Computed values

PBEsol gives Mo$_{3}$W (P2$_{1}$/m, monoclinic) a volume of 15.8 Å³ per atom. PET-OMat-S (machine-learned potential) gives Sr$_{6}$TeS$_{4}$Se (C2/m, monoclinic) (at 0.5 GPa) a volume of 29.8 Å³ per atom. PET-OMat-S (machine-learned potential) predicts that Pt$_{2}$Mg$_{2}$Si$_{3}$ (C2/m, monoclinic) has a volume of 16.2 Å³ per atom. r2SCAN+D3(BJ) gives N (nitrogen) (Immm, orthorhombic) (at 3 GPa) (remark: doubtful: two programs disagree under rev-vdW-DF2) a volume of 14.8 Å³ per atom. HSEsol gives Cu$_{3}$Ru$_{2}$ (R$\bar{3}$m, rhombohedral) a volume of 12.4 Å³ per atom. PET-OMat-S (machine-learned potential) gives W$_{2}$Ca$_{6}$N$_{6}$O (R$\bar{3}$, rhombohedral) (at 3 GPa) a volume of 16.2 Å³ per atom. r2SCAN+D3(BJ) gives C4H2N2O4 (P21/c) (at 3 GPa) a volume of 8.7 Å³ per atom. When C4H2N2O4 (P21/c) at ambient pressure is measured, the volume is 10.12 Å³/atom (293 K, diffraction). r2SCAN predicts that AuSnSb (P-43m) has a volume of 26.0 Å³ per atom. PET-OMat-S+D3(BJ) (machine-learned potential) gives Sc$_{4}$C$_{3}$ (I$\bar{4}$3d, cubic) (+1% equibiaxial strain in (001)) a volume of 13.1 Å³ per atom. PET-OMat-S+D3(BJ) (machine-learned potential) gives C$_{6}$H$_{6}$N$_{2}$O$_{2}$ (Pna2$_{1}$, orthorhombic) a volume of 9.0 Å³ per atom. As measured, C6H6N2O2 (Pna21) has a volume of 9.22 Å³/atom (100 K, diffraction). PBEsol predicts that Ga$_{2}$In$_{2}$SeTe$_{3}$ (R3m, rhombohedral) (-2.4% equibiaxial strain in (0001)) has a volume of 25.1 Å³ per atom. rMS-RPBEl gives AuPd2CoSn2 (P3m1) a volume of 16.3 Å³ per atom. WC predicts that FeNiSb (P-62m) (remark: not the ground state) has a volume of 14.6 Å³ per atom. r2SCAN gives HfNi$_{4}$Si$_{3}$ (Cmm2, orthorhombic) a volume of 13.1 Å³ per atom. SevenNet-l3i5 (machine-learned potential) predicts that Sn$_{4}$CuAgNi$_{2}$ (P$\bar{3}$m1, trigonal) has a volume of 19.4 Å³ per atom. LDA gives C$_{2}$ZnN$_{2}$Te$_{2}$ (C2/m, monoclinic) (at 0.5 GPa) a volume of 20.9 Å³ per atom. PET-OMat-S (machine-learned potential) predicts that full-Heusler SnCo$_{2}$V has a volume of 13.6 Å³ per atom. In the lab, it shows a volume of 13.46 Å³/atom (diffraction). r2SCAN+D3(BJ) predicts that body-centered cubic argon (at 2 GPa) has a volume of 29.2 Å³ per atom. HSE06 gives Ag$_{2}$Sb$_{2}$MnSe$_{6}$ (C2/m, monoclinic) a volume of 24.1 Å³ per atom. PBEsol gives Al$_{5}$Ti$_{2}$ (R$\bar{3}$m, rhombohedral) a volume of 16.4 Å³ per atom. PBEsol gives In7AlP8 (Amm2) a volume of 24.7 Å³ per atom. MS0 predicts that FeHf$_{3}$ (Cmcm, orthorhombic) has a volume of 18.6 Å³ per atom. SevenNet-0 (machine-learned potential) predicts that double perovskite OsCuBa$_{2}$O$_{6}$ has a volume of 14.0 Å³ per atom. CHGNet 0.3.0 (machine-learned potential) predicts that Rh$_{8}$Ge (I4/mmm, tetragonal) has a volume of 14.3 Å³ per atom. r2SCAN predicts that Ti$_{2}$LiC (R$\bar{3}$m, rhombohedral) has a volume of 15.3 Å³ per atom. PET-MAD-S 1.6 (machine-learned potential) gives ZnO (zinc oxide) (P3m1, trigonal) (under uniaxial strain of +2.4% in the [11$\bar{2}$0] direction) a volume of 11.9 Å³ per atom. Measurements on unstrained ZnO (P63mc) find a volume of 11.80 Å³/atom (diffraction). PBEsol predicts that Al$_{6}$MnLa (P4/mmm, tetragonal) has a volume of 19.0 Å³ per atom. LAK gives Al$_{2}$YLaO$_{6}$ (Imm2, orthorhombic) (at 3 GPa) a volume of 10.6 Å³ per atom. PET-OMat-S (machine-learned potential) gives Rh4NiCu5 (P3m1) (+0.5% biaxial strain in the (0001) plane) a volume of 12.9 Å³ per atom. BEEF-vdW predicts that InPt$_{6}$Co (P4/mmm, tetragonal) (remark: not the ground state) has a volume of 16.0 Å³ per atom. MEAM (force field) predicts that MoPt2 (Immm) (-2% biaxial strain in the (010) plane) has a volume of 14.7 Å³ per atom. In the lab, unstrained MoPt2 (Immm) shows a volume of 15.06 Å³/atom (diffraction). PBEsol predicts that CaLaAuGa (F-43m) has a volume of 24.6 Å³ per atom.